Computed values

| formula | space group | system | method | remark | result | experiment |
|---|---|---|---|---|---|---|
| SnPb4GeBr12 | No. 12 | - | r2SCAN+rVV10 | - | ρ 5.395 g/cm^3; average nearest-neighbor distance 2.974 Å; cell length a 37.93 Å; lattice parameter b 4.303 Å; lattice parameter c 7.479 Å; lattice parameter β (conventional cell) 93.79 degrees | - |
| SnBa2Te3 | No. 15 | (001)-oriented surface, 4.5 Å slab | HSE06 hybrid DFT | - | electron affinity χ 2.78 eV | - |
| Cu4AgTi | No. 216 | neutral Cu vacancy, 24 atoms per supercell, pure elements as reference | r2SCAN+SOC | - | ΔEf 0.99 eV | - |
| FeSc5 | No. 12 | (110)-oriented surface, 12.2 Å slab | r2SCAN meta-GGA | - | E_vac − EF 2.82 eV | - |
| AgNCO | No. 11 | Ge substitutional on O, site fraction 1/8 | TASK | - | net spin magnetisation per cell 1.998 Bohr magnetons | - |
| Ga4Te2SeS | No. 6 | - | rev-vdW-DF2 | doubtful: the gap is so narrow that the bands may be inverted | electron effective mass m* 0.13 mₑ | - |
| MoLiS2 | No. 2 | neutral S-on-Li antisite defect (site 2 of 2), 32 atoms per supercell, pure elements as reference | r2SCAN meta-GGA | - | ΔEf 3.61 eV | - |
| Ga6PdPtBa2 | No. 166 | (11-20)-oriented surface, 13.1 Å slab | MACE-MPA-0 (machine-learned potential) | doubtful: the cells may differ in a second way, such as a distortion that only some of them made, so their differences needn't come from the stated change | γ_surf 0.61 J/m^2 | - |
| Pd9Fe2Mg | No. 123 | - | PBEsol+DMFT | - | largest long-lived d-shell local moment in the paramagnetic state 2.974 Bohr magnetons; largest instantaneous d-electron local moment 3.082 Bohr magnetons | - |
| MgTe | No. 225 | - | MACE-MPA-0 (machine-learned potential) | - | average volume per atom 26.8 Å³ per atom | MgTe (P63mc): volume 32.42 Å³/atom (diffraction) |
| Cd3Ga2GeO8 | Cm | neutral Ga-on-Cd antisite (site 1 of 3), 28-atom cell | BEEF-vdW | - | theoretical largest spacing between adjacent energy levels near the Fermi level 0.375 eV; theoretical highest occupied to lowest unoccupied eigenvalue gap 0.000 eV | - |
| 1T-NbTe2 | P-3m1 | - | rVV10 | - | electronic density of states near the Fermi level (within about 0.2 eV) 0.707 states/eV per atom; Fermi velocity averaged over the Fermi surface 4.153 10⁵ m/s | - |
| Ag3CuNi4Co4Al4 | No. 71 | - | DFT (PBEsol) | - | ρ 8.210 g/cm^3; average nearest-neighbor distance 2.483 Å; cell length a 6.620 Å; lattice parameter b 7.639 Å; lattice parameter c 7.724 Å; mean bond length at the Cu site for 12-fold coordination 2.546 Å | - |
| K3H2F | No. 139 | O substitutional on F, site fraction 1/9 | DFT-LDA | doubtful: it includes the strain energy of another functional's geometry | energy of substitution 4.28 eV | - |
| NiCo | - | (001) slab, film thickness ca. 8 Å, Miller–Bravais indices {10-11} in the hexagonal parent, Fe substitution at the outermost Co positions | vdW-DF | - | E_vac − EF 4.74 eV | - |
| Sn3GeSi6 | No. 8 | Pb substitutional on Sn (site 1 of 3), site fraction 1/9 | HSE06 hybrid DFT | - | theoretical largest spacing between adjacent energy levels near the Fermi level 0.607 eV; theoretical highest occupied to lowest unoccupied eigenvalue gap 0.607 eV | - |
| SnCe | No. 194 | (10-10)-oriented surface, 11.3 Å slab | r2SCAN meta-GGA | doubtful | electronic density of states near the Fermi level (within about 0.2 eV) 4.956 states/eV per atom | - |
| HfRuPtSi2 | I-4m2 | neutral Hf-on-Ru antisite, 45-atom cell | r2SCAN meta-GGA | - | electronic density of states near the Fermi level (within about 0.4 eV) 0.353 states/eV per atom | - |
| Pt2IrMo3 | No. 10 | (100)-oriented surface, 4.9 Å slab | r2SCAN meta-GGA | - | γ_surf 2.38 J/m^2 | - |
| Mg3HgZn4Te8 | P3m1 | In substituting for Zn (site 1 of 4), 1 in 12 | r2SCAN meta-GGA | - | cell length a 4.480 Å; lattice parameter c 29.35 Å; mean dopant–neighbour distance over the 4 closest atoms 2.938 Å; per-atom volume change ΔV/V0 1.649 % | - |
| AlNi7 | No. 139 | - | GAM | - | electronic density of states near the Fermi level (within about 0.2 eV) 1.376 states/eV per atom; degree of spin polarisation around EF -74.18 %; largest atomic spin magnetic moment 0.597 Bohr magnetons | - |
| Ga3In5Se5S3 | No. 8 | - | HSEsol | - | theoretical largest spacing between adjacent energy levels near the Fermi level 1.363 eV; theoretical highest occupied to lowest unoccupied eigenvalue gap 1.363 eV | - |
| BaSiP2O8 | No. 12 | - | DD-r2SCANH | - | theoretical largest spacing between adjacent energy levels near the Fermi level 9.570 eV; theoretical highest occupied to lowest unoccupied eigenvalue gap 9.570 eV | - |
| Zn4Hg2STe5 | No. 1 | In substitutional on Zn (site 4 of 4), site fraction 1/12 | r2SCAN meta-GGA | - | energy of substitution 0.90 eV | - |